the ordered W0.6Mo0.4Si2(010) surface [Fmmm] (7.8 Å slab) was studied in DFT (r2SCAN), where its surface energy γ equals 2.53 J/m2.

A (0001) film of Li5In4 (about 9 Å thick ({111} on the underlying cubic axes), with Na for the outermost Li) was studied in DFT-LDA (remark: doubtful), where its density of states within about 0.2 eV of the Fermi energy equals 0.368 states/eV per atom.

the CuGeTi(100) surface [Cmcm] (5.6 Å slab) was studied in PET-MAD-S 1.6 (machine-learned potential), where its surface energy γ equals 1.88 J/m2.

A sheet of PbPTe3 [R-3] (2 layers) was studied in HSE06@PBE, where its EA equals 3.87 eV.

Neutral H in an interstitial position (H_{i}) in Cu3Sn [P6_3/mmc] (supercell of 24 atoms, under copper-rich conditions) was studied in r²SCAN+SOC (remark: doubtful: it includes the strain energy of another functional's geometry), where its E_form equals 0.91 eV.

Within DFT (PBEsol), the CdCrTe2(010) surface [R3m] (6.7 Å slab) is found to have an avg. NN distance rNN of 2.661 Å, a film thickness t from the outermost nuclear positions of 5.167 Å and a shortest nearest-neighbor distance of 2.615 Å.

the As2In3P(110) surface [C222_1] (5.7 Å slab) was studied in DFT (PBEsol), where its VBM depth below vacuum equals 4.76 eV.

Within MACE-MPA-0 (machine-learned potential), a nanosheet of GeO3Ti [R-3] (1-layer) (remark: doubtful: it includes the strain energy of another functional's geometry) is found to have a heat of formation of -2.41 eV atom⁻¹.

CaIrO3 [Cmcm] was studied in DFT (PBE), where its volume equals 11.6 Å^3/atom. Experimentally, it has a volume of 11.31 Å³/atom (293 K, diffraction).

HfZr2W3N6 [P3] was studied in MACE-MPA-0 (machine-learned potential), where its volume equals 11.6 Å^3/atom.

A neutral vacant O site (Va_{O}) (next to 1 Ge and 2 Si) in GeO8Si2Sn [Cmm2] (24-atom supercell, elemental reference states) was studied in DFT (r2SCAN) (remark: doubtful: it includes the strain energy of another functional's geometry), where its E_form equals 4.86 eV.

Within MACE-MPA-0+D3(BJ) (machine-learned potential), a nanosheet of ε-gallium(II) selenide (1-layer) is found to have a cleavage energy of 0.32 J/m2.